Simulation summary

tetragonal As1 Ga2 In3 P4 (space group I-4m2), at 6 GPa; HSE06; volume per atom: 22.3 Å³/atom
hexagonal Ag1 Ga3 Pd1 Rh1 Y3 (space group P-6); PBEsol; volume per atom: 19.3 Å³/atom
orthorhombic Al2 Eu1 Pt1 (space group Cmcm); HSE06; volume per atom: 21.6 Å³/atom
Co2PtAl4 (space group Imm2); HSE03; volume per atom: 13.2 Å³/atom
orthorhombic N1 Si3 (space group Cmmm), at 4.5 GPa; r2SCAN+rVV10; volume per atom: 22.5 Å³/atom
orthorhombic In1 Pd2 Sr1 (space group Pmma), +2% biaxial strain in the (001) plane; r2SCAN; volume per atom: 23.4 Å³/atom
PbCa2NP (space group P4/mmm); PBEsol+D3(BJ); volume per atom: 20.4 Å³/atom
CuAl3In2Se8 (space group P-4); r2SCAN; volume per atom: 25.6 Å³/atom
YLu3Cu4C4 (space group Pmm2); r2SCAN; volume per atom: 15.0 Å³/atom
rhombohedral Bi1 Cu1 Sn1 (space group R-3m), at 3 GPa; HSE06; volume per atom: 23.5 Å³/atom
Pb7S3SeTe3 (space group R3m), -4.5% biaxial strain in the (10-10) plane; PBEsol; volume per atom: 27.7 Å³/atom
orthorhombic Co3 Ni1 Pt3 Sn1 (space group Amm2); r2SCAN; volume per atom: 13.9 Å³/atom
AsS2 (space group C2/m), -1% uniaxial strain along [010]; r2SCAN+D3(BJ); volume per atom: 22.7 Å³/atom
O2ClF (space group Cc); rev-vdW-DF2 (remark: doubtful: two programs disagree under rev-vdW-DF2); volume per atom: 15.7 Å³/atom
MgRuAl (space group Amm2); r2SCAN+D3(BJ)-ATM; volume per atom: 14.7 Å³/atom
orthorhombic Ga2 Se1 Te1 (space group Ima2), +3% biaxial strain in the (001) plane; rMS-RPBEl; volume per atom: 27.0 Å³/atom
monoclinic Ag1 Al1 O8 S1 Se1 (space group Cm); HSE06; volume per atom: 13.4 Å³/atom
Ti3Nb2Ru3 (space group Cmmm); r2SCAN; volume per atom: 15.4 Å³/atom
La4Sc4Ge4CN (space group Cmmm), +2.4% uniaxial strain along [100]; PET-OMat-S (machine-learned potential); volume per atom: 23.1 Å³/atom
SrTiO3 (space group P4mm); PBEsol; volume per atom: 11.8 Å³/atom [experiment: SrTiO3 (Pm-3m): volume = 11.85 Å³/atom (diffraction)]
orthorhombic As1 B4 Bi1 Sb2 (space group Amm2), +1.6% biaxial strain in the (001) plane; PBEsol; volume per atom: 17.6 Å³/atom
tetragonal Bi1 Co2 Ga1 Nb2 (space group I-42d); MACE-MPA-0 (machine-learned potential); volume per atom: 17.3 Å³/atom
cubic perovskite BaFeO3, -2.4% uniaxial strain along [111]; optPBE-vdW; volume per atom: 12.2 Å³/atom [experiment: unstrained BaFeO3 (R3m): volume = 13.08 Å³/atom (293 K, diffraction)]
monoclinic In1 Te2 (space group C2/m); r2SCAN-L (remark: doubtful: it relaxed to a cell whose proportions differ from the given one's by over 8%); volume per atom: 34.0 Å³/atom
orthorhombic Br1 O2 U1 (space group Cmcm), +2.4% uniaxial strain along [100]; rVV10; volume per atom: 21.5 Å³/atom [experiment: unstrained Br1 O2 U1 (Cmcm): volume = 20.63 Å³/atom (diffraction)]
rhombohedral As6 Ga7 Sb1 (space group R3m), +1% biaxial strain in the (0001) plane; PBEsol; volume per atom: 23.9 Å³/atom
monoclinic Cu5 Ni1 Ru2 (space group C2/m); PBEsol; volume per atom: 12.0 Å³/atom
hexagonal zinc sulphide (space group P6_3mc), +2% biaxial strain in the (0001) plane; r2SCAN; volume per atom: 20.1 Å³/atom [experiment: unstrained ZnS (16-layer polytype, P63mc): volume = 19.78 Å³/atom (diffraction)]
rhombohedral Bi2 I1 Te1 (space group R-3m), -1.6% biaxial strain in the (0001) plane; SevenNet-l3i5+D3(BJ) (machine-learned potential); volume per atom: 36.2 Å³/atom
triclinic C12H12N2Se2 (space group P-1); rVV10; volume per atom: 10.6 Å³/atom
tetragonal Rh6 Sb1 Ta1 (space group P4/mmm), -1.2% uniaxial strain along [110]; HSE06; volume per atom: 14.5 Å³/atom
tetragonal magnesium indium selenide (space group P-42m); MS-B86bl; volume per atom: 29.9 Å³/atom